First-principles data

## TiNi2Al5 (space group P2/m, no. 10)
HSE06 hybrid DFT results
bulk modulus: 124 GPa

## KCdBiBr6 (space group P312, no. 149)
HSE06 hybrid DFT results
bulk modulus: 12 GPa

## Ca4Zr4O11 (space group Amm2)
MACE-MPA-0 (machine-learned potential) results
bulk modulus: 114 GPa

## W2B3 (space group Cmcm, no. 63), using the Cr2B3 cell parameters
MACE-MPA-0 (machine-learned potential) results
bulk modulus: 723 GPa

## CoCu6Al7 (space group P2/m, no. 10)
MACE-MPA-0 (machine-learned potential) results
bulk modulus: 116 GPa

## indium tantalate (InTaO4) (space group Cmcm, no. 63)
HSE06 hybrid DFT results
bulk modulus: 77 GPa
experiment: InTaO4 (P2/c): bulk modulus 179 GPa (powder, X-ray diffraction under pressure)

## FeCo3Pt (space group P21/m, no. 11)
PET-OMat-S (machine-learned potential) results
bulk modulus: 177 GPa

## Ag2HgSnSSe3 (space group Cm)
PET-OMAD-S (machine-learned potential) results
bulk modulus: 52 GPa